| crystal | space group | case | method | theoretical band gap [eV] | measured |
|---|---|---|---|---|---|
| FeAu2ScO4 | C2/m | under biaxial strain of +1% in the (001) plane | PBE0 | 2.10 | - |
| Si7C3Ge4 | R3m | (0001) plane strained biaxially by -3%, remaining dimensions unchanged | LDA | 0.00 | - |
| Ti2GeO6 | C222 | - | GW (G₀W₀@PBEsol) | 6.20 | - |
| Ti4Al2CN | P-3m1 | +2.25% biaxial strain in the (0001) plane, other dimensions held | SCAN | 0.00 | - |
| Heusler SnNi2Li | - | - | PBEsol+SOC | 0.00 | - |
| AlGaIn2O6 | P-6m2 | under biaxial strain of -2% in the (11-20) plane | LDA | 1.95 | - |
| CaF2 | Fm-3m | - | GW (G₀W₀@PBE) | 10.69 | band gap 12.5 eV |
| MoWS2Se2 | P3m1 | pressurized to 0.5 GPa | PBE0@PBE | 1.79 | MoWS2Se2 (alloy, P63/mmc): optical gap 1.74 eV (nanostructure, UV-Vis absorbance) |
| ZnBeO2 | P3m1 | under biaxial strain of -1.5% in the (0001) plane | GW (G₀W₀@PBE) | 3.97 | - |
| Hf2PbSrO6 | Amm2 | -2.4% strain along [010], no Poisson relaxation | PBEsol | 3.39 | - |
| CdZnSSe | R3m | -0.5% biaxial strain in the (0001) plane | HSE06@PBE | 1.51 | Cd0.5Zn0.5S0.5Se0.5 (wurtzite, P63mc): band gap 2.45 eV (film, 300 K, optical transmission) |
| AlIn5P5As | P3m1 | +2.4% strain along [1-100], no Poisson relaxation | RPBE | 0.58 | - |